- molybdenum manganese iridium germanide (MoMnIrGe) (#216), -2% uniaxial strain along [001]: SevenNet-l3i5 (machine-learned potential) volume 14.1 Å3/atom
- C16H6S6 (C2/c), at 3 GPa: rVV10 electron band mass 2.13 m₀
- Ga5N2P2Sb (#119): mBEEF calculated band gap 0.00 eV
- NaCaLaBr6 (P3), on the lattice of NaPbLaBr6: MACE-MPA-0 (machine-learned potential) bulk modulus B_0 27 GPa
- Sn3TiSSe7 (#156), -0.75% biaxial strain in the (0001) plane: mBEEF calculated E_g^dir 0.533 eV
- Mn5B2Ga (I4/mcm), on the lattice of Mn5B2Si: DFT-r2SCAN net magnetic moment μ 1.09 μ_B/atom
- BiNi2SbAs2 (#4), on the lattice of Pt2BiSbAs2: DFT-r2SCAN ⟨d_NN⟩ 2.571 Å, mean distance between the nickel site and the 6 closest atoms 2.626 Å
- intermetallic Pd2CuIn (#123), +2% biaxial strain in the (110) plane: DFT-r2SCAN volume 15.6 Å3/atom
- V2GaB (P63/mmc), on the lattice of V2GaC: DFT-PBEsol calculated band gap 0.00 eV
- CS14 (R-3m), at 3 GPa: PBEsol+D3(BJ) (remark: without LO-TO splitting) highest phonon wavenumber at q = 0 (without LO–TO splitting) 1519 cm⁻¹
- C10H22Cl4Se2Sn (C2/c), at 0.5 GPa: rVV10 volume 11.0 Å3/atom; vs expt.: C10H22Cl4Se2Sn (C2/c) at ambient pressure: volume = 11.67 Å³/atom (120 K, diffraction)
- potassium lanthanum arsenide (KLaAs) (#44): DFT-r2SCAN E_form -0.76 eV per atom
- ordered Ba0.5Ca0.5Pb2 (#62): DFT-PBEsol volume 32.4 Å3/atom
- niobium germanide (Nb2Ge3) (#12): PET-OMat-S (machine-learned potential) E_form -0.23 eV per atom
- Zr2Hf2S5Se3 (#6), +1.5% shear strain between [100] and [010]: rev-vdW-DF2 electron band mass 0.42 m₀
- platinum indium germanide (Pt5InGe) (#123): DFT-r2SCAN volume 16.3 Å3/atom
- intermetallic Ag2Zn5Al (#55), +2% biaxial strain in the (010) plane: DFT-r2SCAN largest Zn–ligand distance in the first coordination shell 2.901 Å, strain along the (010) plane normal -1.777 %
- Zn2Hg2STe3 (#47), on the lattice of Hg2Sn2STe3: DFT (LDA) calculated band gap 0.00 eV
- intermetallic Co5Fe3 (#65): MEAM (force field) G_H 80.16 GPa, polycrystalline Young's modulus (Hill) 213.7 GPa, Poisson's ratio (Voigt–Reuss–Hill average) 0.333, longitudinal wave velocity of the polycrystalline aggregate 6.196 km s⁻¹, transverse acoustic velocity v_T in polycrystalline form 3.099 km s⁻¹, θ_D from elastic constants 458.6 K
- stannite SnHgCu2Te4: HSE12s calculated E_g^dir 0.450 eV
- intermetallic Ti2Co5NiAl4 (#139): DFT-PBEsol DOS near E_F (about ±0.4 eV) 0.682 states/eV per atom
- MnPd3Zn4 (P4/mmm), +2% biaxial strain in the (001) plane: DFT-r2SCAN DOS near E_F (about ±0.2 eV) 0.415 states/eV per atom, spin polarisation near the Fermi level -26.84 %, largest local spin magnetic moment μ_spin 3.601 μ_B
- Ga (Fm-3m): r2SCAN-L DOS near E_F (about ±0.2 eV) 0.403 states/eV per atom, average electron speed at the Fermi level 15.32 10⁵ m/s, total-energy difference E − E_Pa-3 -8.59 meV atom⁻¹
- Ni2GeS4 (#227), -3% biaxial strain in the (001) plane: PBEsol+DMFT calculated band gap 0.00 eV